DFT results

Within r2SCAN meta-GGA, the (001) surface of Rb3CuO2 (P21/c) is found to have a surface energy of 0.27 J/m^2.
A15 Nb<sub>3</sub>Sn was studied in r2SCAN meta-GGA, where its formation energy equals -0.23 eV per atom. Experimentally, NbSn0.3333 (alloy, Pm-3n) has a formation enthalpy of -0.1678 eV/atom (298 K, Knudsen effusion mass spectrometry at high temperature).
NScTi<sub>2</sub> (Cmmm, #65) was studied in r2SCAN meta-GGA, where its width of the hyperbolic energy window equals 0.00 eV, its chroma √(a*² + b*²) equals 12, its color coordinate L* equals 78, its a* (redness/greenness) equals 0.00, its color coordinate b* equals 12 and its smallest principal value of ħω_p equals 3.16 eV.
Within Boltzmann equation in r2SCAN+D4, SeSi<sub>2</sub> (Cmcm, #63) is found to have a ratio of coherence conductivity κ<sub>c</sub> to total lattice thermal conductivity κ<sub>L</sub> at 300 K (BTE with the r2SCAN functional) of 0.00 % and a mean fractional phonon linewidth ⟨Γ/ω⟩ at T = 300 K from vdW-corrected r²SCAN of 0.6 %.
AgO<sub>6</sub>TaW (Ima2, #46) was studied in r2SCAN+rVV10, where its cell volume per atom equals 15.3 A^3/atom.
Within r2SCAN meta-GGA, 2H delafossite AgCoO<sub>2</sub> is found to have a r2SCAN full-QHA average linear CTE at 300 K of 6.7 ppm/K, a proportion of the positive part of the thermal expansion coefficient α at 300 K cancelled by phonons with Grüneisen parameter γ < 0, from the r2SCAN functional of 5 %, a lowest principal thermal expansivity at 300 K from r²SCAN of 5.2 ppm/K and a largest principal value of the r²SCAN thermal expansion tensor at 300 K of 7.2 ppm/K.
Within r2SCANh, As<sub>2</sub>O<sub>9</sub>Zn<sub>4</sub> (P2<sub>1</sub>/c, #14) is found to have a calculated E<sub>gap</sub> of 3.51 eV.
AsS<sub>4</sub>Th<sub>5</sub> (Immm, #71) was studied in r2SCAN meta-GGA, where its modulus of elasticity in shear equals 42 GPa and its modulus of elasticity equals 112 GPa.
Within r2SCAN meta-GGA, a (118)-oriented AlGaMg surface (I4<sub>1</sub>/amd, #141) is found to have a surface energy of 0.64 J/m^2.
Within Boltzmann equation in r2SCAN+rVV10, CdTe<sub>3</sub>Zn<sub>2</sub> (Imm2, #44) (temperature: 300) is found to have a κ<sub>l</sub>,avg (300 K, phonon BTE, r2SCAN) of 7.01 W/(m·K), a 300 K lattice thermal conductivity (LTC) in the lowest-κ direction from r2SCAN Boltzmann transport calculations of 6.53 W/(m·K), a κ<sub>ph</sub> anisotropy ratio (max/min, 300 K, r2SCAN-BTE) of 1.15, a r2SCAN Boltzmann-equation mean phonon linewidth relative to frequency at 300 K of 1.27 % and a ratio of coherence conductivity κ<sub>c</sub> to total lattice thermal conductivity κ<sub>L</sub> at 300 K (BTE with the r2SCAN functional) of 1.08 %.
The (100) surface of KNiSbO4 (C2) (another cut) was studied in r2SCAN+U, where its surface energy equals 0.46 J/m^2.
Within r2SCAN, from the optical spectrum, CdPSb (P3m1, #156) is found to have an intraband plasma energy ħω_p of 5.94 eV.